Simulation summary

r2SCAN predicts that rhombohedral CrCl$_3$ has a magnetic moment of 0.75 μB per atom. Experiment gives it a saturation moment per atom of 0.75 μB (rhombohedral low-temperature phase, in a saturating field, 2 K, magnetization). r2SCAN gives IrCo$_3$ in Pmm2 a magnetic moment of 1.53 μB per atom. PBEsol gives a freestanding sheet of HfVS$_4$ a magnetic moment of 0.17 μB per atom. AM05 gives WFe$_2$Al in Fm$\bar{3}$m (lattice fixed to that of NbFe$_2$Al) a magnetic moment of 0.22 μB per atom. HSE03 predicts that Cr3CuN in No. 115 (in the Cr3AgN lattice) has a magnetic moment of 0.00 μB per atom. PBE gives Sr2HfRuO6 in No. 12 (under biaxial strain of +1% in the (100) plane, other dimensions fixed) a magnetic moment of 0.20 μB per atom. WC gives ScMn$_2$AlC in P4/mmm (FM ordering) a magnetic moment of 0.48 μB per atom. PBE predicts that FeCo$_5$Pt$_6$ in Cmmm (+1.5% isotropic strain within the (001) plane) has a magnetic moment of 1.22 μB per atom. PBEsol gives Fe$_3$Pt$_2$Pd$_3$Mn$_4$ in P2/m (remark: not the ground state) a magnetic moment of 1.93 μB per atom. LDA gives MnRhSb6 in C2/m (on the lattice of MnCoSb6) a magnetic moment of 0.25 μB per atom. PBEsol gives Fe$_2$PtNi in Cmmm a magnetic moment of 1.58 μB per atom. PBEsol predicts that layered perovskite K$_2$NiF$_4$ (-1.2% isotropic strain within the (001) plane) has a magnetic moment of 0.29 μB per atom.